Q: What does DFT-PBEsol give for alpha-quartz GeO2 (P3221)?
A: The E_form is -1.6 eV atom⁻¹.
As measured, it has a formation enthalpy of -550 kJ/mol (298 K, thermochemical tables).

Q: What does DFT-PBE give for the (0 0 1) face of orthorhombic Pd3B (Pnma, No. 62) (9.7 Å thick)?
A: The density of electronic states g(E) within roughly 0.2 eV on either side of the Fermi level is 0.386 states/eV per atom.

Task: estimate the vdW-DF-C09 result for a neutral O interstitial in TiBr3 (R-3) (32-atom cell).
Answer: density of electronic states g(E) within roughly 0.4 eV on either side of the Fermi level 0.519 states/eV per atom, spin polarization P close to the Fermi level 82.84 %, net magnetic moment of the simulation cell (spin only) 6 Bohr magnetons and maximum local spin moment 0.962 Bohr magnetons

Task: estimate the DFT-PBE result for the (1 1 0) face of tetragonal Sn4PbSeTe4 (I4mm, No. 107) (6.4 Å thick).
Answer: ionization potential (IP) 4.1 eV